DFT results

GeCrTe3, two-dimensional structure, +3.2% biaxial strain in its plane by PBE -> net spin moment 0.60 μ_B/atom
Cd2InVO6 in C2/m, +1% uniaxial strain along [001] by PBEsol -> theoretical band gap Eg 1.14 eV
trigonal tellurium in P3221 by PBEsol -> bulk modulus K 37 GPa; vs experiment: bulk modulus 23 GPa (298 K, isothermal)
Fe2Co3Ni3 in P4mm, -1.5% biaxial strain in the (001) plane by MACE-MPA-0 (machine-learned potential) -> ΔE vs. the undeformed cell 3.428 meV/atom, mean in-plane stress σ∥ (positive = tensile) -3.532 GPa
HfVCN in R3m by PBEsol+SOC -> density of electronic states g(E) within roughly 0.2 eV on either side of the Fermi level 0.426 states/eV per atom, average Fermi velocity 4.188 10⁵ m/s
BaPbHfZrO6 in Pmmm by r2SCAN (remark: doubtful) -> directionally averaged hole effective mass (harmonic mean) 1.659 m0
Ga4AlAs5 in Cm, -1% uniaxial strain along [010] by PBE -> effective mass of electrons 0.03 m0
Li2HN in R3m by r2SCAN+rVV10 -> cell volume per atom 8.1 Å³ per atom
AlInGa2O6 in P-3m1, +0.75% biaxial strain in the (10-10) plane by r2SCAN (remark: doubtful: it includes the strain energy of another functional's geometry) -> ΔE vs. the undeformed cell 3.168 meV/atom
MoTaW2 in Cmm2 by PBE -> cell volume per atom 16.6 Å³ per atom
ordered Hf0.5Zr0.5O2 in P21/c, +3.38% shear strain between [001] and [010] by HSE06@PBE -> theoretical lowest direct band-gap energy E_dir 5.725 eV
Fe3Ga in I4/mmm by LDA (remark: not the ground state) -> density of electronic states g(E) within roughly 0.2 eV on either side of the Fermi level 1.315 states/eV per atom, average Fermi velocity 1.935 10⁵ m/s, spin polarization near EF 14.04 %, highest spin moment of any atom 1.278 μ_B; vs experiment: Fe3Ga (Fm-3m): ordered moment 1.7 μB (for Fe)
Ta2WMoS8 in Pmm2, +1.6% uniaxial strain along [100] by PBE+D3(BJ) -> cell volume per atom 18.3 Å³ per atom
2H-silicon carbide in P63mc by Tersoff (force field) -> energy relative to the P3m1 phase -0.01 meV/atom
YSc3Al2N6 in Cm, -1.5% uniaxial strain along [001] by r2SCAN -> theoretical lowest direct band-gap energy E_dir 1.036 eV
Cd2FeNi3O8 in R-3m by r2SCAN -> net spin moment 0.57 μ_B/atom
Cu4OCl2 in I4/mmm, at 3 GPa by GFN1-xTB (tight binding) (remark: doubtful: it relaxed to a cell whose proportions differ from the given one's by over 8%) -> cell volume per atom 14.8 Å³ per atom
TaZrSi2 in R-3m, -2% biaxial strain in the (0001) plane by MACE-MPA-0 (machine-learned potential) -> cell volume per atom 17.6 Å³ per atom
Cu4PtNi2Al in R-3m, at 12 GPa by EAM (force field) -> cell volume per atom 11.3 Å³ per atom
CsCl-type cesium iodide in Pm-3m, at 3 GPa by HSE06@PBE -> theoretical band gap Eg 4.83 eV; vs experiment: CsI (Pm-3m) at ambient pressure: band gap 6.4 eV (host lattice of activated phosphor)
Na3As (sodium arsenide) in P63/mmc by PBEsol (remark: doubtful: the gap is so narrow that the bands may be crossed or inverted) -> theoretical lowest direct band-gap energy E_dir 0.125 eV
GeSc2Te4, two-dimensional structure by LDA (remark: doubtful) -> WF 5.05 eV
BiSbTe3, two-dimensional structure by HSEsol (remark: doubtful) -> ionization potential 5.51 eV
Li8PbO6 (octalithium plumbate) in R-3 by SevenNet-0 (machine-learned potential) -> cell volume per atom 9.6 Å³ per atom; vs experiment: volume 9.24 Å³/atom (diffraction)
TiNbO4 in Pmn21 by MACE-MPA-0 (machine-learned potential) -> cell volume per atom 11.5 Å³ per atom
B2NP in P3m1 by RPBE -> E_f -0.15 eV/atom
B2AsSb in R3m by PBE+D3(BJ) -> E_f 0.23 eV/atom
In2TeS in Fdd2 by PBE -> density ρ 5.190 g cm⁻³, avg. NN distance rNN 2.644 Å, lattice parameter a 10.60 Å, unit cell dimension b 22.13 Å, lattice parameter c 8.496 Å
Ta2MoCo9 in R3m, +0.8% biaxial strain in the (0001) plane by LDA -> theoretical band gap Eg 0.00 eV
HgAs2O6 in P-31m by PBE (remark: without LO-TO splitting) -> highest phonon wavenumber at q = 0 (without LO–TO splitting) 684 cm^-1
CaSrSn2O6 in Amm2 by PBEsol -> effective mass of electrons 0.21 m0
SnZnSSe in P3m1 by LDA (remark: doubtful: the gap is so narrow that the bands may be inverted) -> directionally averaged hole effective mass (harmonic mean) 0.469 m0